| crystal | space group | system | measured | theory | remark | ionization potential [eV] |
|---|---|---|---|---|---|---|
| trigonal Cd₂SSe(112̄0) surface | #156 | slab thickness = 4.2 Å | - | LDA | - | 6.13 |
| GeO₂ | - | (101) thin film, roughly 7 Å in thickness, outermost O sites occupied by Se | - | GGA-PBE | - | 5.24 |
| monoclinic Mg₂Ge₃O₈(100) surface | #12 | slab thickness = 14.6 Å | - | PBE+D3(BJ) | - | 5.45 |
| In3As2Sb | P3m1 | (11-20) surface, 4.4 Å film | - | LDA | - | 5.11 |
| diamond (C) | - | (111) surface plane, d_slab = 18.6 Å, hydrogen termination | - | HSE06@PBE | - | 3.97 |
| orthorhombic SiGe(100) surface | #51 | d_slab = 15.8 Å, hydrogen termination | - | GGA-PBE | - | 4.48 |
| PbSn2O3 | Pmmn | sheet, 1 layer | - | LDA | - | 5.15 |
| cubic GeTe | Fm-3m | (100) surface, 12.0 Å film | - | GGA-PBEsol | doubtful: the cell's symmetry or starting geometry may have kept it from a lower structure | 4.23 |
| hieratite (K₂SiF₆) | - | (110) surface plane, slab thickness = 11.7 Å | - | GGA-PBE | - | 8.26 |
| orthorhombic Ta₃N₅(001) surface | - | slab thickness = 5.2 Å | Ta3N5 (orthorhombic, Cmcm): ionisation energy 6.2 eV (nanostructure, UPS) | GGA-PBE | - | 5.26 |
| β-RuP₄(001) surface | #2 | slab thickness = 18.8 Å | - | GGA-PBE | - | 5.07 |
| ZrTiO4 | - | (001) film, about 8 Å thick ({001} on the underlying tetragonal axes) | - | HSE | - | 7.20 |
| monoclinic BiSbTe₃ | #12 | isolated sheet, 1-layer slab | - | LDA | - | 5.36 |
| LiH | Fm-3m | (110) surface, 7.0 Å film | - | GGA-PBE | - | 4.18 |
| GaTe | - | isolated sheet | - | revPBE+D3(BJ) | - | 5.21 |
| zinc-blende CdSe | F-43m | (110) surface, 10.8 Å film | CdSe (phase not stated): ionisation energy 6.62 eV (single crystal, (110) face, 1x1 surface) | LDA | - | 5.85 |